When Fe3In (space group P63/mmc, no. 194) is calculated with r²SCAN, the average volume per atom is 14.1 Å³ per atom.
When a (10-10) slab of Al2OTi6 (space group P-3m1, no. 164) (9.9 Å slab) is calculated with HSE06, the electron work function is 4.04 eV.
We ran HISS on Li2PbMnCl6 (space group R-3) and found that its bulk elastic modulus is 30 GPa.
When cubic TeZn is calculated with LDA, the calculated maximum gap around the Fermi energy is 0.960 eV and the calculated energy gap between occupied and unoccupied states is 0.960 eV. Measurements on it find a band gap of 2.25 eV (sphalerite, at Γ).
When the (11-20) surface of TlMnSbI6 (space group P312) (7.5 Å film) is calculated with PBEsol, the net magnetic moment μ is 0.56 Bohr magnetons per atom.
When a (110) slab of Nb2Ru3Ti (space group P4/mmm, no. 123) (8.6 Å slab) is calculated with HSE06, the electron work function is 4.53 eV.
When AgSn4 (space group P4/nbm, no. 125) is calculated with r²SCAN (remark: doubtful), the density of electronic states g(E) within roughly 0.2 eV on either side of the Fermi level is 0.398 states/eV per atom.
We ran SevenNet-l3i5 (machine-learned potential) on CsO8P2Ta (space group C2/m, no. 12) and found that its enthalpy of formation is -2.50 eV per atom.
We ran vdW-DF2 on a (001) slab of alpha-PbCl2-type F2Mn (6.9 Å slab) (remark: not the ground state) and found that its EA is 4.23 eV.
When a (11-20) slab of BPTa2 (space group P63/mmc, no. 194) (8.3 Å slab) is calculated with PBEsol, the electron work function is 4.32 eV.
We ran r²SCAN+SOC on Al3B3N3P2Sb (space group P31m, no. 157) (remark: doubtful: it includes the strain energy of another functional's geometry) and found that its ΔH_mix relative to AlBNP (P3m1) and AlBNSb (P3m1) is -2.177 meV atom⁻¹.
We ran sX-LDA on MgMnO6Te (space group P312, no. 149) (remark: not the ground state) and found that its calculated maximum gap around the Fermi energy is 2.868 eV, its calculated energy gap between occupied and unoccupied states is 2.868 eV and its maximum site-projected spin moment is 3.586 μ_B.
When a neutral Co vacancy (14-fold site) in Fe4Co3Ni (space group Pmmm) (32-atom cell, from the pure elements) is calculated with MACE-MPA-0 (machine-learned potential), the E_form is 1.68 eV.
We ran PBEsol on Cd at the Ca position in Ca2MgPd3Sb4 (space group P-4m2, no. 115) (sublattice concentration 1/8) and found that its energy of substitution is 2.87 eV.
We ran MACE-MPA-0 (machine-learned potential) on ordered Hf0.25Zr0.5Ti0.25N (space group P-6m2, no. 187) and found that its bulk elastic modulus is 245 GPa.
We ran OFR2 on Au substituting for Rh in ScRhGa5 (space group P4/mmm) (1 in 4) (remark: doubtful: it includes the strain energy of another functional's geometry) and found that its energy of substitution is 1.73 eV.
We ran HSE06 on Sb at the Si position in Co2FeSi (space group Fm-3m, no. 225) (sublattice concentration 1/8) (remark: doubtful) and found that its electron spin polarization in an energy window around EF is 99.83 %.
When As6NPSn4Zn4 (space group P1, no. 1) is calculated with PET-OMat-S (machine-learned potential), the VRH shear modulus G is 31.44 GPa, the E_VRH is 79.91 GPa, the highest Gamma-point phonon wavenumber of the calculated cell is 453.3 cm-1, the ΔH_mix relative to Zn2Sn2PAs3 (C2) and Zn2Sn2NAs3 (C2) is 12.70 meV atom⁻¹, the Poisson's ratio (Hill) is 0.271 and the speed of sound (longitudinal, polycrystalline) is 4.333 km/s.
We ran HSEsol on a (110) slab of Br5In2K3 (space group I4/mmm, no. 139) (9.8 Å slab) and found that its EA is 2.25 eV.
We ran optPBE-vdW on a (100) slab of Co7Ga3 (space group C2/m, no. 12) (11.3 Å slab) (remark: doubtful: the cells may differ in a second way, such as a distortion that only some of them made, so their differences needn't come from the stated change) and found that its density of electronic states g(E) within roughly 0.2 eV on either side of the Fermi level is 1.034 states/eV per atom, its electron spin polarization in an energy window around EF is -49.61 % and its maximum site-projected spin moment is 1.467 μ_B.
When a (100) slab of ordered In0.2Ga0.4Al0.4P (space group I-4m2, no. 119) (3.9 Å slab) is calculated with PBEsol, the ionization potential is 5.48 eV.
We ran PBEsol on the (0001) surface of Ag3ZnIn3 (space group P63/mmc) (6.7 Å film) and found that its density of electronic states g(E) within roughly 0.2 eV on either side of the Fermi level is 0.565 states/eV per atom.
When a neutral Pt antisite on the Sc site in Pt2ScZn (space group I-4m2, no. 119) (cell size N_atoms = 36) is calculated with LDA, the density of electronic states g(E) within roughly 0.4 eV on either side of the Fermi level is 0.407 states/eV per atom.
We ran r²SCAN+D3(BJ) on At4MgSn (space group C2/m, no. 12) and found that its electron band mass is 0.28 m₀.
When ordered Cd0.5Zn0.5Se0.5Te0.5 (space group Pmn21, no. 31) is calculated with r²SCAN+D3(BJ)-ATM, the calculated maximum gap around the Fermi energy is 0.909 eV and the calculated energy gap between occupied and unoccupied states is 0.909 eV.
When CuIn3La3Pt2 (space group P-62m, no. 189) is calculated with r²SCAN, the average volume per atom is 23.8 Å³ per atom.
We ran LDA on the (110) surface of MgAuIn (space group F-43m) (4.5 Å film) and found that its density of electronic states g(E) within roughly 0.2 eV on either side of the Fermi level is 0.660 states/eV per atom.
When Sc substituting for Ba in cubic perovskite BaMoO3 (space group Pm-3m) (25% Sc) is calculated with PBEsol+U (remark: doubtful: the cell's symmetry or starting geometry may have kept it from a lower structure), the density of electronic states g(E) within roughly 0.4 eV on either side of the Fermi level is 0.571 states/eV per atom.
We ran MACE-MPA-0 (machine-learned potential) on the neutral Ni self-interstitial in Al4NiRh2 (space group R-3m, no. 166) (relative to the pure elements, supercell of 28 atoms) and found that its E_form is -1.19 eV.
When Ti at the vanadium position in CNVZr (space group R-3m, no. 166) (sublattice concentration 1/8) is calculated with r²SCAN, the density of electronic states g(E) within roughly 0.4 eV on either side of the Fermi level is 0.414 states/eV per atom.
We ran r²SCAN+D3(BJ) on SnAl2O4 (space group Ama2) and found that its calculated maximum gap around the Fermi energy is 4.032 eV and its calculated energy gap between occupied and unoccupied states is 4.032 eV.
We ran HSE06 on chalcopyrite AgGaS2 (space group I-42d) and found that its calculated maximum gap around the Fermi energy is 2.305 eV and its calculated energy gap between occupied and unoccupied states is 2.305 eV. Experimentally, it has a band gap of 2.73 eV.